Simulation summary

crystal; space group; system; lab value; method; result
CaBi2F8; -; (100) film, about 8 Å thick (on the ordered crystal's own axes), with Cl for the outermost F; -; HISS; calculated smallest direct gap 2.221 eV
AcOCl; P4/nmm, no. 129; (100) surface plane, film 10.5 angstroms in thickness; -; SCAN; calculated smallest direct gap 4.579 eV
CeTi2O6; P-31m; -; CeTi2O6 (C2/m): band gap 2.7 eV; HSE12; "calculated smallest direct gap 4.019 eV; hole mass (harmonic mean over directions) 2.592 m_e"
ThCl4; I4_1/a, no. 88; (100) surface plane, film 9.7 angstroms in thickness; -; HSE06; calculated smallest direct gap 5.667 eV
CdBr2; R-3m, no. 166; 2D slab, 1-layer-thick film; -; rVV10; calculated smallest direct gap 2.997 eV
MgPb2Se3; P-3m1, no. 164; (10-10) surface plane, film 10.8 angstroms in thickness; -; HSE06; calculated smallest direct gap 1.329 eV
Mg2Cd3SSe4; R3m, no. 160; (11-20) surface plane, film 6.3 angstroms in thickness; -; r2SCAN; calculated smallest direct gap 2.390 eV
Sn3Pt2S10; C2/m, no. 12; -; -; HSE06+D3(BJ); "calculated smallest direct gap 2.240 eV; hole mass (harmonic mean over directions) 1.374 m_e"
Cd2Hg2ZnS5; I-4m2, no. 119; (100) surface plane, film 4.0 angstroms in thickness; -; HSE06; calculated smallest direct gap 2.595 eV
Al2Ge2O7; C2/c, no. 15; (001) surface plane, film 13.7 angstroms in thickness; -; r2SCAN; calculated smallest direct gap 4.124 eV
BeAg2SnSe4; I-4, no. 82; -; -; r2SCAN; calculated smallest direct gap 0.872 eV
Sr2ScBiO6; R-3, no. 148; (11-20) surface plane, film 11.6 angstroms in thickness; -; vdW-DF; calculated smallest direct gap 1.482 eV
Cs2TeCl4I2; I4/mmm, no. 139; (101) surface plane, film 6.3 angstroms in thickness; -; GW (G0W0@PBEsol); calculated smallest direct gap 4.690 eV
Tl2HfSe3; P2_1/m, no. 11; -; -; HISS+SOC; calculated smallest direct gap 1.281 eV
RbKCd2As2; P-3m1, no. 164; (11-20) surface plane, film 4.5 angstroms in thickness; -; HISS; calculated smallest direct gap 2.000 eV
Cs2TlSb; Imm2, no. 44; (100) surface plane, film 9.2 angstroms in thickness; -; r2SCAN; calculated smallest direct gap 0.999 eV
Ag2GeS3; Imm2, no. 44; (100) surface plane, film 7.6 angstroms in thickness; bulk Ag2GeS3 (Cmc21): smallest direct gap 2.13 eV (powder, UV-vis diffuse reflectance); HSE06; calculated smallest direct gap 2.408 eV
Ga2SSe2; Cm, no. 8; (010) surface plane, film 7.5 angstroms in thickness; -; HSE06; calculated smallest direct gap 3.242 eV
KHfO3; C2/c, no. 15; (110) surface plane, film 7.7 angstroms in thickness; -; HSE06; calculated smallest direct gap 4.360 eV
NaBa2O6I; Fm-3m, no. 225; -; -; PBEsol; calculated smallest direct gap 2.393 eV
LaSeO3F; P2_1/m, no. 11; (001) surface plane, film 6.7 angstroms in thickness; -; TASK; calculated smallest direct gap 5.567 eV
GaAl4P4As; Imm2, no. 44; (100) surface plane, film 3.9 angstroms in thickness; -; N12-SX; calculated smallest direct gap 2.967 eV
RbAgHgSe2; C2/m; (010) surface, 8.8 Å film; -; HSE06; calculated smallest direct gap 2.018 eV
Rb2Se5; C2/m; (010) surface, 21.2 Å film; -; r2SCAN; calculated smallest direct gap 1.045 eV
AcOH; R-3m, no. 166; (10-10) surface plane, film 7.2 angstroms in thickness; -; HISS; calculated smallest direct gap 3.956 eV
RbLi2F3; I4/mmm; (100) surface, 9.6 Å film; -; HSE06; calculated smallest direct gap 7.572 eV
RbAlSbH; R3m, no. 160; (11-20) surface plane, film 8.7 angstroms in thickness; -; sX-LDA; calculated smallest direct gap 1.450 eV
SnGe2Si2; C2/m, no. 12; (001) surface plane, H-terminated 11.0 Å slab; -; HSE03; calculated smallest direct gap 1.229 eV
CuAlSeTe; Cc, no. 9; (010) surface plane, film 16.3 angstroms in thickness; -; HISS; calculated smallest direct gap 2.817 eV
MgZn4Se5; I-4, no. 82; (100) surface plane, film 18.0 angstroms in thickness; -; HSEsol; calculated smallest direct gap 1.952 eV
KInGe2O6; C2/c, no. 15; (001) surface plane, film 5.4 angstroms in thickness; -; r2SCAN; calculated smallest direct gap 1.511 eV
Ti2TeSe6; C2/m, no. 12; 2D slab, 1-layer-thick film; -; r2SCAN+D3(BJ); calculated smallest direct gap 0.398 eV